Computed values

Crystal, Space group, Case, Functional, Remark, Result, lab value
Ga2Mo2C, "P63/mmc, #194", "Pd_Mo center, 1 in 16", r2SCAN, -, substitutional energy 0.5 eV, -
PdIrNb2Si2, "Pmc21, #26", "Ge_Si center (site 1 of 2), 1 in 8", r2SCAN, -, "near-Fermi-level density of states (DOS, window half-width ≈ 0.4 eV) 0.471 states/eV per atom", -
ullmannite-type BiIrS, -, -, HSE06, -, density ρ 12.38 g/cc; mean distance to the closest neighbouring atom 2.503 Å; lattice parameter a 6.149 Å; average bond length from S to its 4 closest atoms 2.490 Å, "density 12.41 g/cm³ (pyrite type, 298 K, ordered, X-ray density), a = 6.14 Å (single crystal, single-crystal X-ray diffraction)"
Ge6Si5C3, "Cm, #8", "B_C center (next to 4 Ge), 1 in 6", LDA, doubtful: it includes the strain energy of another functional's geometry, substitutional energy -1.2 eV, -
Al4Ir5W (110) surface, "P4/mmm, #123", 6.2 Å film, r2SCAN, -, work function 5.0 eV, -
CsCl-type RuV, -, "Sb_V center, 1 in 16", PBEsol, -, substitutional energy 0.6 eV, -
Zr2PtGe2, P4/mbm, "(100) surface, 13.1 Å film", r²SCAN+SOC, doubtful: it includes the strain energy of another functional's geometry, γ_surf 1.6 J m-2, -
TiSn3S8, P-3m1, "N substituting for S (site 3 of 4), 1 in 24", r²SCAN+rVV10, -, net magnetic moment of the simulation cell (spin only) 1 μ_B; maximum spin magnetic moment on a single atom 0.589 μ_B, -